{"formula": "rhombohedral La2NP", "sg": "R-3m, #166", "case": "(0001) in-plane biaxial strain of -4.5%, no out-of-plane cell relaxation", "xc": "vdW-DF2", "E_strained − E_unstrained [meV/atom]": 66.26, "average of the two in-plane principal stresses (tension taken as positive) [GPa]": -10.48}
{"formula": "Ba2PCl", "sg": "R-3m", "case": "+0.8% uniaxial strain along [11-20]", "xc": "revPBE+D3(BJ)", "E_strained − E_unstrained [meV/atom]": 0.298, "longitudinal stress in uniaxial tension (+) or compression (−) [GPa]": 0.337}
{"formula": "TiSnSi2O8", "sg": "P-4m2", "case": "on the lattice of SnSi2GeO8", "xc": "DFT-PBEsol", "average distance from each atom to its closest neighbor [Å]": 1.645, "mean distance between the titanium site and the 4 closest atoms [Å]": 1.779}
{"formula": "tetragonal AuCu2AsS4", "sg": "P-42m, #111", "xc": "PW91", "volume [Å3/atom]": 20.5}
{"formula": "body-centered cubic Ti", "xc": "CHGNet 0.3.0 (machine-learned potential)", "volume [Å3/atom]": 17.5, "lab value": "volume 17.68 Å³/atom (298 K, diffraction)"}
{"formula": "In2Ga5P7", "sg": "R3m", "case": "+1.5% uniaxial strain along [1-100]", "xc": "PET-OMAD-S+D3(BJ) (machine-learned potential)", "volume [Å3/atom]": 21.1}
{"formula": "orthorhombic MoMn", "sg": "Cmmm, #65", "case": "+1% [100] uniaxial strain", "xc": "MS2", "electronic density of states near the Fermi level (within about 0.2 eV) [states/eV per atom]": 0.795, "average band velocity magnitude at E_F [10⁵ m/s]": 5.211, "degree of spin polarisation around E_F [%]": 30.20, "largest on-site spin moment [μ_B]": 1.612}
{"formula": "rhombohedral ScAlN2", "sg": "R-3m, #166", "xc": "hybrid DFT (HSE06)", "calculated min. direct gap [eV]": 2.705}
{"formula": "MnNi2Ge2", "sg": "Cmcm", "xc": "DFT (LDA)", "remark": "doubtful", "electronic density of states near the Fermi level (within about 0.2 eV) [states/eV per atom]": 1.417}
{"formula": "cubic FeCoPd2", "sg": "Fm-3m, #225", "xc": "DFT (r2SCAN)", "electronic density of states near the Fermi level (within about 0.2 eV) [states/eV per atom]": 1.675, "average band velocity magnitude at E_F [10⁵ m/s]": 1.975, "degree of spin polarisation around E_F [%]": -89.44, "largest on-site spin moment [μ_B]": 3.347}
{"formula": "Al2PAs", "sg": "P3m1", "case": "+1% uniaxial strain along [0001]", "xc": "DFT (LDA)", "remark": "without LO-TO splitting", "ω_max(Γ) [cm-1]": 452}
{"formula": "trigonal ScInAl2N4", "sg": "P3m1, #156", "xc": "PBEsol0", "calculated band-gap energy [eV]": 3.49}
{"formula": "hexagonal CuTiN2", "sg": "P63/mmc, #194", "case": "constrained to the CuMoN2 lattice", "xc": "DFT-PBEsol", "average distance from each atom to its closest neighbor [Å]": 2.090, "mean distance between the titanium site and the 6 closest atoms [Å]": 2.051}
{"formula": "monoclinic Li7VAs4", "sg": "C2/c, #15", "xc": "rSCAN", "remark": "doubtful: it includes the strain energy of another functional's geometry", "formation energy per atom [eV atom⁻¹]": -0.78}
{"formula": "monoclinic CoAl", "sg": "Cm, #8", "case": "-2% equibiaxial strain in (010)", "xc": "DFT-PBEsol", "lattice constant a [Å]": 8.691, "b [Å]": 2.758, "unit-cell parameter c [Å]": 6.075, "D_calc [g cm⁻³]": 6.178, "average distance from each atom to its closest neighbor [Å]": 2.402, "smallest first-neighbour distance of cobalt [Å]": 2.379, "lab value": "unstrained CoAl (Pm-3m): density 6.1 g/cm³"}
{"formula": "orthorhombic CoPdPt2Ni4", "sg": "Pmmm, #47", "xc": "DFT (LDA)", "volume [Å3/atom]": 11.9}
{"formula": "Ti6BSn2", "sg": "P-62m", "xc": "LAK", "remark": "doubtful: it includes the strain energy of another functional's geometry", "formation energy per atom [eV atom⁻¹]": -0.37}
{"formula": "tetragonal HfTiN2", "sg": "P4/mmm, #123", "case": "constrained to the HfZrN2 lattice", "xc": "DFT (r2SCAN)", "electronic density of states near the Fermi level (within about 0.2 eV) [states/eV per atom]": 0.470, "average band velocity magnitude at E_F [10⁵ m/s]": 6.660, "modulus of rigidity (Hill average) [GPa]": 137.4, "isotropic Young's modulus in the Voigt–Reuss–Hill (VRH) scheme [GPa]": 329.4, "C11 [GPa]": 377.2, "C12 [GPa]": 88.98}
{"formula": "monoclinic In4GaAlP6", "sg": "Cm, #8", "case": "+3% [100] uniaxial strain, lateral dimensions fixed", "xc": "DFT-PBEsol", "electron effective mass m* [m0]": 0.07}
{"formula": "rhombohedral GaAl3O6", "sg": "R3, #146", "case": "-0.75% equibiaxial strain in (11-20)", "xc": "PET-MAD-S 1.6 (machine-learned potential)", "E_strained − E_unstrained [meV/atom]": 1.493, "average of the two in-plane principal stresses (tension taken as positive) [GPa]": -3.672}
{"formula": "MoSTe", "sg": "P3m1", "case": "-0.5% biaxial strain in the (0001) plane", "xc": "DFT (LDA)", "electronic density of states near the Fermi level (within about 0.4 eV) [states/eV per atom]": 0.120}
{"formula": "cubic Pt3Zn", "sg": "Pm-3m, #221", "case": "constrained to the Pt3Sn lattice", "xc": "CHGNet 0.3.0 (machine-learned potential)", "polycrystalline longitudinal elastic wave velocity v_l [km s⁻¹]": 3.259, "transverse sound velocity v_t of the polycrystalline aggregate [km s⁻¹]": 0.583, "θ_D from the mean sound velocity [K]": 77.58}
{"formula": "monoclinic SiGe", "sg": "Cm, #8", "xc": "Tersoff (force field)", "volume [Å3/atom]": 21.3}
{"formula": "Li4SrSe2I2", "sg": "P4/mmm", "case": "-2% uniaxial strain along [110]", "xc": "RPBE", "m_h* (harmonic average over directions) [m0]": 0.781, "E_strained − E_unstrained [meV/atom]": 1.272, "longitudinal stress in uniaxial tension (+) or compression (−) [GPa]": -0.763}